DFT results

PBE run on rock-salt NaBr [Fm3̄m], +2.4% biaxial strain in (001), no Poisson relaxation (remark: without LO-TO splitting) finished: highest optical phonon frequency at Γ = 129 cm-1 [expt.: NaBr (Fm-3m): highest zone-centre phonon 135 cm⁻¹ (film, far-infrared transmission)]
PBE+D3(BJ) run on orthorhombic ordered LaCl₁.₅I₁.₅ [Amm2] finished: calculated direct band gap = 1.878 eV
PBEsol+D3(BJ) run on hexagonal InAg₂Au [P6̄m2] finished: calculated band gap = 0.00 eV
PBE run on monoclinic Pb₃Ga₇Mn₂ [C2/c] finished: cell volume per atom = 20.5 Å^3/atom
HSE06 run on hexagonal WS₂ [P6₃/mmc], -2% (0001) biaxial strain finished: calculated band gap = 1.45 eV [expt.: unstrained WS2 (2H, P63/mmc): band gap 1.35 eV]
LDA run on rhombohedral Ag₂Li₇N₃ [R3̄m] finished: cell volume per atom = 11.1 Å^3/atom
PBE run on rock-salt ScP, at 8 GPa (remark: without LO-TO splitting) finished: highest optical phonon frequency at Γ = 347 cm-1
PBE run on hexagonal SnSrSe₃ [P6₃mc] finished: E_form = -0.80 eV per atom
r2SCAN+D3(BJ) run on trigonal ordered InSe₀.₂₅S₀.₇₅ [P3̄m1], +2% biaxial strain in (0001), no Poisson relaxation finished: CBM effective mass = 0.15 m_0
PBEsol run on orthorhombic Nb₆W [Fmmm], -2.4% uniaxial strain parallel to [100] finished: mean density of states in a window of roughly ±0.2 eV centred on E_F = 1.165 states/eV per atom, strain energy = 5.957 meV per atom, uniaxial stress (tension positive) = -4.276 GPa
r²SCAN run on cubic BaTiO3 [Pm-3m], +1.5% uniaxial strain along [111] finished: cell volume per atom = 13.0 Å^3/atom [expt.: unstrained BaTiO3 (Pm-3m): volume 12.86 Å³/atom (diffraction)]
PBE run on ZrN [P63/mmc] finished: cell volume per atom = 12.1 Å^3/atom [expt.: ZrN (Fm-3m): volume 11.99 Å³/atom (diffraction)]
PET-OMAD-S+D3(BJ) (machine-learned potential) run on trigonal Hf₃SSe₅ [P3m1], at 4 GPa (remark: without LO-TO splitting) finished: highest optical phonon frequency at Γ = 327 cm-1
r²SCAN run on monoclinic ordered Ga₀.₅Al₀.₅Sb [C2/m], +2% (001) biaxial strain finished: average in-plane normal stress (+ tensile, − compressive) = 2.491 GPa
MACE-MPA-0 (machine-learned potential) run on rhombohedral NbTaCu₂O₆ [R3] (remark: without LO-TO splitting) finished: highest optical phonon frequency at Γ = 772 cm-1
r²SCAN run on orthorhombic SnIn₃Cu₄ [Pmm2], -2.4% uniaxial strain parallel to [001] (remark: doubtful) finished: strain energy = 3.249 meV per atom
PET-MAD-S 1.6 (machine-learned potential) run on rutile-type ZrO₂ [P4₂/mnm], +1.2% (001) biaxial strain finished: lowest zone-centre optic mode frequency (negative when imaginary) = 112.2 cm-1
Stillinger-Weber (force field) run on HgZn2SeTe2 [P3m1], -2.4% biaxial strain in the (0001) plane finished: strain energy = 9.483 meV per atom, average in-plane normal stress (+ tensile, − compressive) = -2.466 GPa
PBE run on monoclinic Ti₂ZrGeO₈ [P2], under uniaxial strain of +3% in the [010] direction, other dimensions fixed finished: strain energy = 8.470 meV per atom, uniaxial stress (tension positive) = 7.367 GPa
PBE run on rhombohedral CuAl [R3̄m], under uniaxial strain of +2.4% in the [0001] direction, other dimensions fixed finished: calculated band gap = 0.00 eV [expt.: unstrained CuAl (C2/m): band gap 0 eV (metallic, no gap)]
PBE run on rhombohedral Si₃C [R3m], -3% uniaxial strain parallel to [11̄00] finished: calculated band gap = 0.00 eV
r²SCAN run on monoclinic GaIn₃Cu₄O₈ [P2/m] finished: CBM effective mass = 0.49 m_0
PET-OMat-S (machine-learned potential) run on monoclinic Sn₆C₅Ge [Cm] finished: bulk modulus B = 94 GPa
PBE+D3(BJ) run on VSn2S2Se4 [Cm], +1.5% biaxial strain in the (001) plane finished: magnetic moment = 0.12 μ_B/atom
PBEsol run on tetragonal SnPbLa₂O₆ [P4/mmm] (remark: doubtful: the average over energy may be far from the value at the Fermi level itself, and can even change the other way) finished: mean density of states in a window of roughly ±0.2 eV centred on E_F = 1.473 states/eV per atom
WC run on pyrite PdSe₂, at 3 GPa finished: mean density of states in a window of roughly ±0.4 eV centred on E_F = 0.553 states/eV per atom
PBE run on Ga3PAs2 [P3m1] finished: unit-cell parameter a = 4.005 Å, c-axis lattice parameter = 9.810 Å, ρ = 4.751 g/cm^3, average nearest-neighbor distance ⟨d_NN⟩ = 2.433 Å, minimum first-shell coordination distance d_min of Ga = 2.388 Å, longest Ga–neighbour distance in the first coordination sphere = 2.486 Å
GFN1-xTB (tight binding) run on 2H-SiC [P6₃mc], +2.4% biaxial strain in (101̄0), no Poisson relaxation finished: reciprocal of the direction-averaged inverse hole effective mass = 1.006 m_0, strain energy = 19.74 meV per atom, average in-plane normal stress (+ tensile, − compressive) = 11.09 GPa [expt.: unstrained SiC (6H, P63mc): hole mass 1 m_e]
r²SCAN run on monoclinic Ni₂Na₇KO₆ [C2/m] finished: maximum local spin moment = 1.470 μ_B
PBE run on hexagonal Rh₃Mn₆Lu₂C₆ [P6/mmm] finished: calculated E_CBM − E_VBM over the mesh k-points only (may exceed the true E_g, taken as 0 if below 0.1 eV) = 0.00 eV
PW91 run on layered hexagonal ScN (remark: without LO-TO splitting) finished: highest optical phonon frequency at Γ = 502 cm-1 [expt.: ScN (Fm-3m): highest zone-centre phonon 340.7 cm⁻¹ (film, spectroscopic ellipsometry)]
PBEsol run on orthorhombic Ga₂B₃P₅ [Imm2], under uniaxial strain of +2.4% in the [001] direction, other dimensions fixed finished: average nearest-neighbor distance ⟨d_NN⟩ = 2.068 Å, minimum first-shell coordination distance d_min of P = 2.004 Å, longest P–neighbour distance in the first coordination sphere = 2.062 Å